Calculated properties

Within LDA, the Co-Ir-Ni-Cu compound CoIrNi₂Cu₂ (C2/m, no. 12) (at the lattice parameters of CoIrPt₂Cu₂) is found to have a magnetization M of 0.52 μB/atom. CuMnO₃SeSr₂ (P4/nmm, no. 129) was studied in HSE06, where its magnetization M equals 0.51 μB/atom. Within PBEsol, Fe₂NiB (iron nickel boride) (Pnma, no. 62) (applied [001]–[100] shear of +3%) is found to have a magnetization M of 0.96 μB/atom. Co2Cu4Al (R3m) was studied in r2SCAN, where its magnetization M equals 0.50 μB/atom. Within PBEsol, Au₅Mn₂Sb (gold manganese antimonide) (I4/mmm, no. 139) is found to have a magnetization M of 0.00 μB/atom. Within LDA, V4Cu5O12 (C2/c) is found to have a magnetization M of 0.05 μB/atom. Within LDA, the Mn-Co-Pt-Ni compound Mn₅Co₃PtNi (P4mm, no. 99) is found to have a magnetization M of 2.12 μB/atom. CaFe3O4 (Pm-3m) (spins parallel) was studied in HSE06, where its magnetization M equals 1.50 μB/atom. Within SCAN+rVV10, ScVTa₂O₈ (scandium vanadium tantalum oxide) (P2, no. 3) (under biaxial strain of +1.5% in the (001) plane) is found to have a magnetization M of 0.17 μB/atom. Within r2SCAN, the Fe-Ir compound Fe₂Ir₃ (C2/m, no. 12) (↑↑ spin arrangement) is found to have a magnetization M of 1.28 μB/atom. Within HSE12s, the Mn-Ni compound MnNi₂ (P2₁/m, no. 11) (under uniaxial strain of -1.5% in the [100] direction) (remark: doubtful: the cells may be in different spin or electronic states, so their differences needn't come from the stated change) is found to have a magnetization M of 0.45 μB/atom. Nb₂MnSe₄ (niobium manganese selenide) (C2/m, no. 12) (↑↓↑↓ spin stacking of (110) planes) was studied in HLE17, where its magnetization M equals 0.00 μB/atom. L21 Co₂MnSi (under biaxial strain of +1.2% in the (001) plane) was studied in HSE06, where its magnetization M equals 1.26 μB/atom. Measurements on unstrained Co2MnSi (L2_1 full Heusler, Fm-3m) find a saturation moment per atom of 1.275 μB. Within WC, FeNiP (iron nickel phosphide) (P6̄2m, no. 189) (at the lattice parameters of FeNiAs) is found to have a magnetization M of 0.50 μB/atom. Within WC, MnPb₄Se₂Te₃ (I4mm, no. 107) (under biaxial strain of +1.2% in the (001) plane) (remark: not the ground state) is found to have a magnetization M of 0.50 μB/atom. FeBr₃ (iron bromide) (R3̄, no. 148) (at 0.5 gigapascals) was studied in HSE06, where its magnetization M equals 0.00 μB/atom. the Pt-Ni compound PtNi₇ (P6̄m2, no. 187) (+2.4% (0001) biaxial strain, out-of-plane dimension fixed) was studied in PBEsol, where its magnetization M equals 0.61 μB/atom. Within r2SCAN, Y3CoAg2 (P4/mmm) is found to have a magnetization M of 0.11 μB/atom. the Fe-Ir-Rh-Pt compound Fe₂IrRh₃Pt₃ (Cm, no. 8) was studied in mBEEF (remark: not the ground state), where its magnetization M equals 0.88 μB/atom. Within HSE06, KV₂Br₆ (potassium vanadium bromide) (P3̄1m, no. 162) (ferromagnetic order) is found to have a magnetization M of 0.56 μB/atom. Pb₂RuTaO₆ (lead ruthenium tantalum oxide) (P4/mmm, no. 123) (at 10 gigapascals) was studied in r2SCAN, where its magnetization M equals 0.10 μB/atom. Within PBEsol, Na₂MnSnSe₄ (sodium manganese tin selenide) (I4̄, no. 82) (uniaxial ε_[001] = +2.4%, ε_⊥ = 0) is found to have a magnetization M of 0.00 μB/atom. the Ti-In compound Ti₇In₄ (R3̄m, no. 166) (under uniaxial strain of +0.5% in the [0001] direction) was studied in PBEsol (remark: doubtful), where its magnetization M equals 0.08 μB/atom. Within HSE06, BaCu3O4 (Cmmm) (-2.25% uniaxial strain along [100], other dimensions held) (remark: doubtful) is found to have a magnetization M of 0.12 μB/atom.